DFT results

Calculations on Ir$_5$B$_4$ in P6$_3$/mmc with PBEsol yield a volume of 11.0 Å³ per atom. Calculations on cuprostibite (Cu$_2$Sb) (+1.5% biaxial strain in the (001) plane) with r2SCAN yield a theoretical band gap of 0.00 eV. Experiment gives unstrained Cu2Sb (P4/nmm) a band gap of 0 eV (a metal, no gap). Calculations on Ga$_3$P$_2$Sb in P3m1 with PET-OMat-S (machine-learned potential) yield a lowest optical phonon at the zone centre (negative if imaginary) of 48.30 cm⁻¹. With PBEsol, we obtain for a free-standing 2D crystal of TiTe$_2$ a mean distance to the nearest neighbour of 2.744 Å, a height between the outermost atoms of 3.496 Å, a lattice constant a of 3.679 Å, a lattice constant b of 6.336 Å and a mean distance from the Ti site to its 6 nearest neighbours of 2.746 Å. With PBE, we obtain for ordered AlAs$_{0.5}$Sb$_{0.5}$ in P-4m2 (on the lattice of Ga2AsSb) an elastic constant C33 of 85.60 GPa, an elastic constant C44 of 41.50 GPa, a Poisson's ratio (Hill average) of 0.255, a longitudinal speed of sound in a polycrystal of 5.097 km/s, a transverse speed of sound in a polycrystal of 2.923 km/s and an elastic Debye temperature of 322.9 K. With PBE, we obtain for wurtzite ZnSe in P6$_3$mc a volume of 23.6 Å³ per atom. When it is measured, the volume is 22.39 Å³/atom (diffraction). Calculations on Sn$_3$Ge$_2$Si in Cm (-2.4% uniaxial strain along [100]) with PET-MAD-S 1.6 (machine-learned potential) yield a volume of 27.9 Å³ per atom. With PBE+D3(BJ), we obtain for Al$_2$Ga$_2$Bi$_2$S$_9$ in Pbam a theoretical smallest direct gap of 1.267 eV. With LDA, we obtain for GaCuO$_2$ in P3m1 a density of states within about 0.2 eV of the Fermi level of 0.447 states/eV per atom, a mean Fermi velocity of 1.359 10⁵ m/s and a largest spin moment on one atom of 0.000 μB. With PBE, we obtain for ordered Sc$_{0.5}$Ga$_{0.5}$N in P4/mmm a volume of 10.8 Å³ per atom. Calculations on Ti$_2$SrBaO$_6$ in P4mm with rigid-ion Morse (force field) (remark: doubtful) yield a lowest optical phonon at the zone centre (negative if imaginary) of 117.5 cm⁻¹. With LDA, we obtain for ordered GaSb$_{0.75}$As$_{0.25}$ in P-43m a volume of 26.2 Å³ per atom. Calculations on Si$_3$GeSn$_2$ in Imm2 (+2% biaxial strain in the (001) plane) with PBE (remark: doubtful) yield a density of states within about 0.2 eV of the Fermi level of 0.083 states/eV per atom. With PET-OMat-S (machine-learned potential), we obtain for Ru4GeSi3 in R3 a lowest optical phonon at the zone centre (negative if imaginary) of 135.8 cm⁻¹. With MACE-MPA-0 (machine-learned potential), we obtain for ZnMn$_2$CdSe$_4$ in Pm (remark: not the ground state) a lowest optical phonon at the zone centre (negative if imaginary) of 36.71 cm⁻¹. Calculations on CdCoO$_3$ in R-3 with PBE (remark: doubtful: differences from other cells or methods may come from unequal k-meshes, smearings or other settings) yield a spin polarisation near the Fermi level of -80.89 %. Calculations on Li2BiNbO6 in R3 with PET-OMAD-S (machine-learned potential) yield a bulk modulus of 107 GPa. Calculations on GaB5N3P3 in P3m1 with rev-vdW-DF2 yield a formation energy of 0.15 eV per atom. With PBEsol, we obtain for La$_2$NBr$_3$ in Ibam (at 3 GPa) a hole mass (harmonic mean over directions) of 0.722 m_e. Calculations on Cd3Se2Te in Cmc21 (-3.6% uniaxial strain along [100]) with r2SCAN yield a lowest optical phonon at the zone centre (negative if imaginary) of 30.21 cm⁻¹. Calculations on a free-standing 2D crystal of SnVHf$_4$S$_{12}$ with HSEsol yield a largest spin moment on one atom of 1.028 μB. Calculations on Si$_2$CGe in P-4m2 with rev-vdW-DF2 (remark: doubtful: it includes the strain energy of another functional's geometry) yield a formation energy of 0.31 eV per atom. With PBE, we obtain for Mn in Im-3m (remark: not the ground state; doubtful) a net magnetic moment of 0.80 μB per atom. With PBEsol, we obtain for BiCl3 in Pm-3m (-2% biaxial strain in the (001) plane) (remark: doubtful) a lowest optical phonon at the zone centre (negative if imaginary) of -49.69 cm⁻¹.